{"compound": "BaHfSb2", "space_group": "C2/m", "method": "HSE06", "atomic volume [Å3/atom]": 32.1}
{"compound": "CoPtCu10", "space_group": "C2/m", "system": "at 1.5 GPa", "method": "GGA-PBEsol", "atomic volume [Å3/atom]": 11.5}
{"compound": "CdAg", "space_group": "I41/amd", "measured": "CdAg (Pm-3m): volume 18.46 Å³/atom (diffraction)", "method": "r2SCAN+SOC", "atomic volume [Å3/atom]": 18.7}
{"compound": "ZnCo2Ga", "space_group": "Fm-3m", "method": "TPSS", "atomic volume [Å3/atom]": 11.4}